Zn4B6O13 (I-43m): theory against experiment

Band gap
- calculated, DFT (r2SCAN): 4.10 eV
- calculated, G0W0 with spin-orbit coupling: 6.60 eV
- calculated, DFT (PBEsol): 3.52 eV
- calculated, DD-r²SCANH with spin-orbit coupling: 7.22 eV
- calculated, GW (G0W0 from r²SCAN): 6.60 eV
- calculated, DD-RSH-CAM with spin-orbit coupling: 7.63 eV
- calculated, TASK: 5.32 eV
- calculated, an optimally tuned hybrid with spin-orbit coupling: 7.08 eV
- calculated, r²SCAN+rVV10: 4.06 eV
- calculated, hybrid DFT (HSE06): 5.47 eV
- lab: 5.82 eV (powder, absorption spectroscopy)
- lab: 5.71 eV (UV cutoff edge in transmission)
- lab: 5.8 eV

C44
- calculated, DFT (r2SCAN): 102 GPa
- lab: 102.3 GPa (ultrasonic resonance)

C11
- calculated, DFT (r2SCAN): 315 GPa
- lab: 312.2 GPa (ultrasonic resonance)

Lattice constant a
- calculated, DFT (r2SCAN): 7.463 Å
- calculated, hybrid DFT (HSE06): 7.467 Å
- lab: 7.466 Å (sodalite type)
- lab: 7.474 Å (200 K, diffraction)

Static dielectric constant
- calculated, DFT (r2SCAN): 7.33
- calculated, r²SCAN+rVV10: 7.3
- lab: 6.8 (polycrystal, 293 K, impedance spectroscopy at 1 MHz)
- lab: 7.24 (on a single crystal)

Bulk modulus
- calculated, DFT (PBEsol): 194 GPa
- calculated, r²SCAN+rVV10: 205 GPa
- calculated, hybrid DFT (HSE06): 200 GPa
- calculated, DFT (r2SCAN): 201 GPa
- calculated, the RPA on the bulk modulus (on r²SCAN's orbitals): 201 GPa
- lab: 196 GPa (from ultrasonic elastic constants)

C12
- calculated, DFT (r2SCAN): 144 GPa
- lab: 137.6 GPa (ultrasonic resonance)

Volume
- calculated, hybrid DFT (HSE06): 9.05 Å³/atom
- calculated, DFT (r2SCAN): 9.03 Å³/atom
- calculated, r²SCAN+rVV10: 8.98 Å³/atom
- calculated, DFT (PBEsol): 9.04 Å³/atom
- lab: 9.07 Å³/atom (180 K, diffraction)